First-principles data

According to LDA, InBAl$_{2}$As$_{4}$ (Pm) has an E$_{f}$ of -0.14 eV/atom.

At the HSE06@PBE level, ordered Ge$_{0.25}$Si$_{0.75}$O$_{2}$ (C2) ((001) in-plane biaxial strain of +4.5%) shows a calculated minimum direct band gap of 6.253 eV.

At the PBEsol level, ordered Zr$_{0.5}$Ti$_{0.5}$O$_{2}$ (P$\bar{4}$m2) shows a calculated energy band gap of 2.43 eV. When Zr0.5Ti0.5O2 (alloy, Pbcn) is measured, the band gap is 3.65 eV (diffuse reflectance at room temperature).

At the PBE+U level, VMn$_{4}$CdO$_{8}$ (C2) shows a net magnetic moment μ of 0.00 Bohr magnetons per atom.

According to PBEsol, TiCoSi (Pnma) (constrained to the ScCoSi lattice) has an electronic density of states near the Fermi level (within about 0.4 eV) of 0.870 states/eV per atom.

At the LDA level, Si (silicon) shows a B$_{0}$ of 96 GPa. Measurements on it find a bulk modulus of 99 GPa (experimental reference value).

At the PBE level, ErCr$_{4}$Ga$_{8}$ (I4/mmm) shows a volume per atom of 15.4 Å³/atom.

At the PBE level, rocksalt zinc(II) oxide (Fm$\bar{3}$m) ((001) in-plane biaxial strain of +4.5%) shows a softest optical mode frequency at q = 0 (negative if unstable) of -78.87 cm-1 and a mean clamped-ion dielectric constant of 5.654. In experiments on unstrained ZnO (P63mc), the electronic permittivity is 3.7.

At the PBEsol level, Fe2CoNiB4 (Pm) (+3% biaxial strain in the (010) plane) shows a volume per atom of 7.9 Å³/atom.

At the PBE level, CoFe (C2/m) (remark: doubtful) shows an electronic density of states near the Fermi level (within about 0.4 eV) of 1.407 states/eV per atom, a spin polarization near the Fermi level of -23.91 % and a highest spin magnetic moment among all atomic sites of 2.522 μB. In experiments on CoFe (Pm-3m), the ordered moment is 2.9 μB (for Fe).

According to PET-OMat-S (machine-learned potential), Mn$_{6}$FePd (Pm$\bar{3}$) (remark: not the ground state) has a B$_{0}$ of 139 GPa.

According to PBEsol, ScTaSbP (P$\bar{6}$m2) (P$\bar{6}$m2-ordered, unlike-pair fraction 30%) has a volume per atom of 19.2 Å³/atom.

According to PBEsol, zincblende hafnium mononitride has a unit-cell edge length a of 4.867 Å, a crystal density of 11.09 g/cm^3, an average nearest-neighbor distance ⟨d$_{NN}$⟩ of 2.107 Å, a minimum distance from Hf to its nearest neighbors of 2.107 Å and a maximum first-shell bond length around hafnium of 2.107 Å. Measurements on HfN (cubic, Fm-3m) find a density of 13.9 g/cm³.

At the GFN1-xTB (tight binding) level, ordered AlP$_{0.2}$As$_{0.8}$ (R3m) (remark: without LO-TO splitting) shows an ω$_{max}$(Γ) of 418 cm-1.

At the PBEsol level, CrNbN2 (P4/mmm) (+1.6% uniaxial strain along [001]) shows an electronic density of states near the Fermi level (within about 0.2 eV) of 0.462 states/eV per atom, a mean magnitude of the group velocity on the Fermi surface of 5.895 10⁵ m/s, a spin polarization near the Fermi level of 5.83 %, a highest spin magnetic moment among all atomic sites of 2.165 μB, an E$_{strained}$ − E$_{unstrained}$ of 4.856 meV per atom and a uniaxial stress σ (positive in tension) of 9.503 GPa.

According to PBEsol, Sn2P (I41/amd) (+2.25% biaxial strain in the (001) plane) has a calculated energy band gap of 0.00 eV.

According to r2SCAN+rVV10, InBPAs (R3m) has an electronic density of states near the Fermi level (within about 0.2 eV) of 0.240 states/eV per atom and a mean magnitude of the group velocity on the Fermi surface of 7.754 10⁵ m/s.

At the PBE+D3(BJ) level, ordered BiSbSe$_{1.5}$Te$_{1.5}$ (R3m) shows a volume per atom of 29.8 Å³/atom.

At the PBE level, ordered Hf$_{0.5}$Ti$_{0.5}$N (P$\bar{6}$m2) shows a crystal density of 9.858 g/cm^3, an average nearest-neighbor distance ⟨d$_{NN}$⟩ of 2.192 Å, a unit-cell edge length a of 3.060 Å, a c-axis length of 5.283 Å and a Ti-site bond length averaged over the 6 nearest neighbours of 2.177 Å.

According to PBEsol, NbMoN$_{2}$ (Pmm2) has a S-wave velocity of the polycrystalline material of 4.872 km/s and a Debye temperature (elastic) of 741.7 K.

According to MACE-MPA-0 (machine-learned potential), NaLiVO$_{2}$ (Cm) has an isotropic shear modulus μ (Hill approximation) of 19.72 GPa, a VRH-averaged elastic modulus E of 51.20 GPa, a Hill-averaged Poisson ratio of 0.299, a longitudinal wave velocity of the polycrystalline aggregate of 5.023 km/s, a S-wave velocity of the polycrystalline material of 2.692 km/s and a Debye temperature (elastic) of 373.3 K.

At the PBEsol level, ordered Mg$_{2}$Ge$_{0.5}$Si$_{0.5}$O$_{4}$ (P3m1) ((10$\bar{1}$0) in-plane biaxial strain of +2.25%) (remark: doubtful) shows an E$_{strained}$ − E$_{unstrained}$ of 8.014 meV per atom.

According to LDA, Ge$_{2}$As$_{2}$Te$_{5}$ (P$\bar{3}$m1) ((0001) in-plane biaxial strain of +1.6%) has a volume per atom of 26.1 Å³/atom.

At the PBEsol level, Nb$_{3}$VSe$_{4}$Te$_{4}$ (P3m1) ((10$\bar{1}$0) in-plane biaxial strain of +2%) shows an electronic density of states near the Fermi level (within about 0.4 eV) of 0.730 states/eV per atom, a spin polarization near the Fermi level of -3.52 % and a highest spin magnetic moment among all atomic sites of 0.796 μB.